At the LAK level, cubic ScZrAl4 (F-43m) shows a volume of 18.0 A^3/atom. According to PET-OMat-S (machine-learned potential), rhombohedral V3Mo2 (R-3m) has a volume of 14.3 A^3/atom. At the MACE-MPA-0 (machine-learned potential) level, trigonal InGaBP3 (P3m1) shows a volume of 19.4 A^3/atom. At the r2SCAN level, orthorhombic Pd5PtGe3 (Amm2) shows a volume of 15.1 A^3/atom. According to PET-OMat-S (machine-learned potential), cubic Mn2OsSi (F-43m) (remark: not the ground state) has a volume of 12.2 A^3/atom. At the PBEsol level, trigonal K3NaMoWO8 (P3m1) (+1% uniaxial strain parallel to [11-20]) shows a volume of 17.2 A^3/atom. According to HISS, tetragonal TiTaCu (P4/nmm) (at 3 GPa) has a volume of 15.3 A^3/atom. According to r2SCAN, SrCaAuCu (Amm2) has a volume of 26.7 A^3/atom. According to LDA, CdAg (P4/nmm) has a volume of 17.7 A^3/atom. Measurements on CdAg (Pm-3m) find a volume of 18.46 Å³/atom (diffraction). At the LDA+U level, rutile TiO2 shows a volume of 10.5 A^3/atom. As measured, it has a volume of 10.41 Å³/atom (diffraction). According to PBEsol, rock-salt YSb has a volume of 28.6 A^3/atom. Experiment gives YSb (Fm-3m) a volume of 29.28 Å³/atom (diffraction). At the SCAN+rVV10 level, Mg2STe (R3m) shows a volume of 27.4 A^3/atom.